compound  symmetry  case  functional  remark  volume per atom [Å³ per atom]  observed
AsSeCl  C2/m  under 3 GPa  r2SCAN+D3(BJ)  -  22.3  -
Al2B3N4P  Imm2  -  r2SCAN meta-GGA  -  8.8  -
PdMg2  I4/mcm  -  TPSS  -  19.0  -
CuNi2Zr  I-4m2  -  r2SCAN meta-GGA  -  13.2  -
KN3  R-3m  -  SG4  -  20.9  KN3 (I4/mcm): volume = 16.62 Å³/atom (diffraction)
RuLiCl6  R-3  -  SevenNet-l3i5 (machine-learned potential)  not the ground state  22.9  -
IrCa2B  R3m  -  r2SCAN meta-GGA  -  22.6  -
CrHf2N3  Immm  biaxially strained by +1.5% in the (001) plane  MACE-MPA-0 (machine-learned potential)  -  11.0  -
Mg4SSeTe2  P3m1  -  DFT (PBEsol)  -  28.6  -
8H-SiC  -  under 2.5 GPa  DFT (PBEsol)  -  10.2  SiC (8-layer polytype, P63mc) at ambient pressure: volume = 10.34 Å³/atom (diffraction)
Zr4Si7Ge  Cm  -  r2SCAN meta-GGA  -  16.9  -
AlB7N8  P3m1  biaxially strained by +0.5% in the (0001) plane  GFN1-xTB (tight binding)  -  6.6  -
SnBa2OS3  Immm  -  optB88-vdW  -  25.1  -
ZnSnMg2O4  Pmm2  -  vdW-DF-cx  -  12.1  -
In3As2  R-3m  -  optB88-vdW  -  25.3  -
Bi2BaO6  P-31m  -  PET-OMat-S (machine-learned potential)  -  18.3  -
MgSiO3  R32  at 6 GPa  PET-OMAD-S (machine-learned potential)  -  8.5  MgSiO3 (Pbca) at ambient pressure: volume = 10.42 Å³/atom (diffraction)
PdFeSc2  P4/mmm  -  HISS  -  16.4  -
Rb2CaThO4  P2/m  -  DFT (PBEsol)  -  18.1  -
Y2N  R-3m  -  r2SCAN-L  -  20.9  -
stannite CdCu2SiTe4  I-42m  -  DFT (PBEsol)  -  27.4  -
ordered In0.8Ga0.2As  Imm2  -  r2SCAN meta-GGA  -  27.3  -
LaBrI2  Cmcm  -  r2SCAN+D3(BJ)  -  37.3  -
AlNiWTi  F-43m  -  optB88-vdW  -  14.4  -
Ge3C5  P1  -  MACE-MPA-0 (machine-learned potential)  -  11.9  -
ordered MgS0.5Se0.5  R-3m  -  PET-OMat-S (machine-learned potential)  -  19.3  -
NiCu3  R-3m  -  r2SCAN meta-GGA  -  11.2  -
In2K3I5  I4/mmm  -  mBEEF  -  45.4  -
NbLaCa2O6  R-3  -  MACE-MPA-0+D3(BJ) (machine-learned potential)  -  14.5  -
RaSrSTe  R3m  +3% uniaxial strain along [0001]  r2SCAN meta-GGA  -  37.3  -
rock-salt CaO  Fm-3m  -1% biaxial strain in the (110) plane  PBEsol0  -  13.3  unstrained CaO (Fm-3m): volume = 13.95 Å³/atom (298 K, diffraction)
BaSrHf2O6  Imm2  -  MACE-MPA-0 (machine-learned potential)  -  14.4  -